DFT results

| compound | symmetry | system | measured | functional | remark | result |
|---|---|---|---|---|---|---|
| CrCa2SbO6 | C2/m, no. 12 | spins 120° spiral | - | DFT-PBEsol | - | calculated band gap 0.91 eV |
| AlIn4N3As2 | Cm, no. 8 | +1% uniaxial strain along [010] | - | DFT (r2SCAN) | - | density of states within about 0.2 eV of the Fermi level 0.057 states/eV per atom; energy relative to the unstrained cell 0.595 meV/atom; uniaxial stress, positive in tension 1.072 GPa |
| SnTlSbBr6 | P312, no. 149 | - | - | hybrid DFT (HSE06) | - | formation energy -0.82 eV/atom |
| RbCdCl2Br | P4/mmm | +2% uniaxial strain along [001], other dimensions held | - | DFT (r2SCAN) | doubtful | hole mass (harmonic mean over directions) 0.607 m_e |
| ZnCu2SiS2Se2 | Fmm2, no. 42 | - | - | HLE16 | - | mean electronic relative permittivity 5.546; long-wavelength refractive index (mean over directions) 2.355 |
| In3Ca | Pm-3m, no. 221 | - | - | DFT (LDA) | - | formation energy -0.41 eV/atom |
| Au2MnSc | P4/mmm, no. 123 | - | - | DFT-PBEsol | not the ground state; doubtful | magnetocrystalline anisotropy (positive for an easy axis) 0.246 meV/atom; magnetocrystalline anisotropy per volume (positive for an easy axis) 2.298 MJ/m³ |
| Zn4HgS4Te | Cm | - | - | Stillinger-Weber (force field) | - | lowest optical phonon at the zone centre (negative if imaginary) 58.43 cm⁻¹ |
| Zn3MgPo4 | P-43m, no. 215 | - | - | hybrid DFT (HSE06) | - | mean electron effective mass 0.04 m_e |
| NaBaLaBr6 | P3 | -0.5% biaxial strain in the (0001) plane | - | DFT-PBEsol | - | volume 29.5 Å³/atom |
| ZnSnSe2 | P3m1, no. 156 | - | - | PET-OMAD-S+D3(BJ) (machine-learned potential) | - | volume 25.4 Å³/atom |
| RuCr | Pm-3m, no. 221 | - | - | PET-OMat-S (machine-learned potential) | - | volume 13.4 Å³/atom |
| Y2SeO6 | I-42m, no. 121 | - | - | DFT (LDA) | - | calculated smallest direct gap 3.998 eV |
| GaAgSe2 | Ibam, no. 72 | - | GaAgSe2 (chalcopyrite, I-42d): band gap = 1.83 eV (300 K) | hybrid DFT (HSE06) | doubtful: it relaxed to a cell whose proportions differ from the given one's by over 8% | calculated band gap 2.39 eV |
| Bi2NiMn6 | P-62m, no. 189 | -2% biaxial strain in the (10-10) plane | - | HSE03 | - | volume 19.7 Å³/atom |
| CaCo2Sn7 | I4/mmm | - | - | MS-B86bl | - | density of states within about 0.2 eV of the Fermi level 0.409 states/eV per atom |
| AlGaPd2Co2Mn2 | P-4m2, no. 115 | - | - | DFT-PBEsol | without LO-TO splitting | highest zone-center phonon frequency 318 cm-1 |
| Ni2PtCo3 | P2/m, no. 10 | - | - | DFT-PBEsol | - | formation energy 0.00 eV/atom |
| CuSc2Hf | P4/mmm, no. 123 | - | - | DFT-PBEsol | - | density of states within about 0.2 eV of the Fermi level 1.050 states/eV per atom; shear modulus (Hill average) 43.96 GPa; Young's modulus (Hill average) 112.9 GPa; elastic constant C11 155.4 GPa; elastic constant C12 43.25 GPa; elastic constant C13 67.34 GPa |
| Mn2BaAs2 | I4/mmm, no. 139 | +1% biaxial strain in the (100) plane | unstrained Mn2BaAs2 (I4/mmm): band gap = 0.86 eV (single crystal, infrared transmission) | DFT-PBEsol | - | calculated band gap 0.00 eV |
| KZnP | P-6m2 | - | - | optB88-vdW | - | elastic constant C33 65.57 GPa; elastic constant C44 20.79 GPa; Poisson's ratio (Hill average) 0.231; longitudinal speed of sound in a polycrystal 5.384 km/s; transverse speed of sound in a polycrystal 3.186 km/s; elastic Debye temperature 362.3 K |
| MoVSnS6 | P3m1, no. 156 | at 4 GPa | - | rev-vdW-DF2 | - | density of states within about 0.2 eV of the Fermi level 0.318 states/eV per atom; spin polarisation near the Fermi level 16.88 %; largest spin moment on one atom 0.926 μB |
| Ba4Mg4AsP3O2 | Amm2 | -3% biaxial strain in the (010) plane | - | DFT (r2SCAN) | - | volume 21.4 Å³/atom |
| Rb2LiPF6 | Fm-3m | - | - | hybrid DFT (HSE06) | - | density 3.705 g/cm³; mean distance to the nearest neighbour 2.198 Å; lattice constant a 8.334 Å; mean distance from the P site to its 6 nearest neighbours 1.987 Å |